DFT results

[optB88-vdW] tungsten hemicarbide (W₂C) (space group Pnnm): volume = 12.6 Å³/atom
[HISS] silicon(IV) sulfide (SiS₂) (space group Pna2₁), -0.75% equibiaxial strain in (001): volume = 21.6 Å³/atom; vs observed: unstrained SiS2 (I-42d): volume = 21.34 Å³/atom (diffraction)
[DFT (PBEsol)] Cr1 La2 Ni1 O6 (space group R-3): volume = 11.3 Å³/atom
[PET-OMat-S (machine-learned potential)] Ge2 Si1 Sn1 (space group P-4m2), -0.75% equibiaxial strain in (001): volume = 25.5 Å³/atom
[r2SCAN+rVV10] BeC2 (space group P42/mnm): volume = 9.6 Å³/atom
[HSE06 hybrid DFT] Be1 S4 Te1 Zn4 (space group R3m), uniaxial [11-20] strain of -2.4%: volume = 20.3 Å³/atom
[r2SCAN meta-GGA] Ge2 Si3 Sn1 (space group P3m1), uniaxial [0001] strain of -0.8%: volume = 23.0 Å³/atom
[r2SCAN+D3(BJ)] copper(II) metasilicate (CuSiO₃) (space group Pmma), uniaxial [010] strain of +1.5% (remark: not the ground state): volume = 11.3 Å³/atom; vs observed: unstrained CuSiO3 (R-3): volume = 15.50 Å³/atom (diffraction)
[HISS] Au2 Hg1 Si1 Te4 (space group I-42m): volume = 30.3 Å³/atom
[r2SCAN+rVV10] Ge2 S2 Se1 Te1 (space group P3m1): volume = 22.4 Å³/atom
[MACE-MPA-0 (machine-learned potential)] Hf1 Ti1 Zn4 (space group F-43m): volume = 15.7 Å³/atom
[BEEF-vdW] rhenium diboride (ReB₂) (space group R-3m): volume = 9.0 Å³/atom; vs observed: ReB2 (P63/mmc): volume = 9.08 Å³/atom (diffraction)